Simulation summary

crystal  symmetry  case  functional  remark  result  experiment
Hg₂Cd₃O₅  No. 160  -  r2SCAN  -  crystal density 7.956 g/cc; mean nearest-neighbor separation 2.213 angstrom; lattice parameter a 3.635 angstrom; unit-cell edge length c 44.79 angstrom; mean O-site bond distance (CN = 4) 2.231 angstrom  -
Li4Zn3  I4/mmm  -  SCAN  doubtful: it includes the strain energy of another functional's geometry  formation energy from the elements -0.13 eV per atom  -
Nb₂SSi  No. 194  -  PBEsol  -  crystal density 6.463 g/cc; mean nearest-neighbor separation 2.515 angstrom; lattice parameter a 3.286 angstrom; unit-cell edge length c 13.51 angstrom; mean Si-site bond distance (CN = 6) 2.592 angstrom  -
SrS  Pm-3m  -  LDA  -  mh* (harmonic average over directions) 0.416 m0  -
NbPt₂S₃Se₃  No. 8  -  rev-vdW-DF2  -  electronic density of states near the Fermi level (within about 0.2 eV) 0.229 states/eV per atom  -
Li₅BiO₅  No. 12  -  r2SCAN  -  mean atomic volume 10.5 Å³ per atom  Li5BiO5 (Cm): volume 10.52 Å³/atom (diffraction)
Ga₃Al₅P₇As  No. 160  +1.5% (0001) biaxial strain  HSE06  -  lattice parameter a 3.939 angstrom; unit-cell edge length c 75.58 angstrom; crystal density 3.118 g/cc; mean nearest-neighbor separation 2.376 angstrom; smallest first-neighbour distance of gallium 2.373 angstrom; d_max from Ga to its first coordination shell 2.399 angstrom  -
CdHgS2  P21/m  -  rev-vdW-DF2  -  formation energy from the elements -0.35 eV per atom  -
Ga₂Zr₆SO  No. 225  -  SevenNet-0 (machine-learned potential)  -  bulk modulus 145 GPa  -
C₆Cl₂N₂S₄  No. 14  at p = 6 GPa  PBEsol+D3(BJ)  -  calculated lowest direct bandgap 0.625 eV  -
BaHfAs2O8  P-3m1  on the lattice of BaHfP2O8  HSE06  -  calculated Eg 6.37 eV  -
IrCuAl₂  No. 67  at p = 3 GPa  PBEsol  -  electronic density of states near the Fermi level (within about 0.2 eV) 0.081 states/eV per atom  -
FeSbO4  I41md  spins ferromagnetic  HSE06  -  highest spin magnetic moment among all atomic sites 2.857 Bohr magnetons  -
Zr8Rh  I4/mmm  -  MACE-MPA-0 (machine-learned potential)  -  formation energy from the elements -0.13 eV per atom  -
Cs₂PbCl₄  No. 12  -  N12  doubtful: it relaxed to a cell whose proportions differ from the given one's by over 8%  calculated lowest direct bandgap 3.571 eV  -
Cs₂NaTiCl₆  No. 225  -  LDA  -  magnetic moment per atom 0.10 μB/atom  -
CsY2TlTe4  P-6m2  -  WC  -  calculated lowest direct bandgap 1.808 eV  -
PtTaNbTe6  Cm  +1.5% biaxial strain in the (001) plane  r²SCAN+rVV10  -  d_max from Te to its first coordination shell 2.948 angstrom; strain perpendicular to the (001) plane -0.463 %  -
In2VAsO8  I-4  -  TASK  -  E_onset (α = 10 μm⁻¹) 3.732 eV; reflectance at 589 nm 13.68 %; refractive index at 589 nm 2.174; absorption index k at 589 nm 0.000; refractive index at 193 nm 2.196; absorption index k at 193 nm 0.844  -
ε-Ti₂N  -  +1.2% (110) biaxial strain  GFN1-xTB (tight binding)  -  mean atomic volume 12.4 Å³ per atom  unstrained Ti2N (P42/mnm): volume 12.37 Å³/atom (diffraction)
ScRhSnAl₄  No. 123  +1% (100) biaxial strain, out-of-plane dimension fixed  HISS  -  electronic density of states near the Fermi level (within about 0.2 eV) 0.239 states/eV per atom; E_strained − E_unstrained 2.835 meV/atom; average in-plane stress (tensile positive) 2.548 GPa  -
ZrTaSi  No. 189  -  HSE06  without LO-TO splitting  highest phonon wavenumber at q = 0 (without LO–TO splitting) 461 cm⁻¹  -
Cu2B2SSe3  P1  -  HSE06  -  mean atomic volume 16.2 Å³ per atom  -
Hf₃TaAu₈  No. 71  -  SevenNet-0 (machine-learned potential)  -  bulk modulus 171 GPa  -